{"formula": "tetragonal GdBiV₂O₈", "sg": "I-4m2", "xc": "MACE-MPA-0 (machine-learned potential)", "volume per atom [Å3/atom]": 14.6}
{"formula": "orthorhombic ScCoF₅", "sg": "Cmcm", "xc": "PBE+U", "volume per atom [Å3/atom]": 14.6}
{"formula": "monoclinic Nb₄AsP₃", "sg": "C2", "case": "+2.4% uniaxial strain along [010]", "xc": "GGA-PBE", "volume per atom [Å3/atom]": 16.6}
{"formula": "cubic lanthanum gallate", "measured": "LaGaO3 (Pnma): volume 11.78 Å³/atom (diffraction)", "xc": "r2SCAN meta-GGA", "volume per atom [Å3/atom]": 11.7}